Computed values

[MACE-MPA-0 (machine-learned potential)] tungsten mononitride (P6₃/mmc, no. 194): volume = 9.9 Å³ per atom [measured: WN (P-6m2): volume 10.23 Å³/atom (diffraction)]
[MACE-MPA-0 (machine-learned potential)] NaBaP (P-62m): volume = 28.6 Å³ per atom [measured: volume 28.37 Å³/atom (diffraction)]
[r2SCAN] AlGaSiO₅ (Pc, no. 7): volume = 11.2 Å³ per atom
[rSCAN] zincblende zinc sulfide (F4̄3m, no. 216): volume = 19.4 Å³ per atom [measured: volume 20.51 Å³/atom (diffraction)]
[PBE] ZrHfS₃O (Amm2, no. 38): volume = 19.8 Å³ per atom
[r2SCAN] GaAl4P4As (R3m): volume = 20.9 Å³ per atom
[PET-OMAD-S (machine-learned potential)] ordered Mg₀.₂₅Zn₀.₇₅O (P3m1, no. 156): volume = 11.8 Å³ per atom
[PBE+D3(BJ)] Pt₂VSe₆ (C2/m, no. 12): volume = 20.0 Å³ per atom
[PBEsol] Bi₂Ir (P2₁/c, no. 14): volume = 24.6 Å³ per atom
[PET-OMat-S (machine-learned potential)] AgLi₂NaCl₄ (R3m, no. 160): volume = 19.9 Å³ per atom
[PET-OMat-S (machine-learned potential)] Ca2Y2CAs2 (P-6m2): volume = 26.0 Å³ per atom
[PET-OMAD-S (machine-learned potential)] strontium disilicide (P3̄m1, no. 164): volume = 22.6 Å³ per atom [measured: SrSi2 (P4332): volume 23.04 Å³/atom (diffraction)]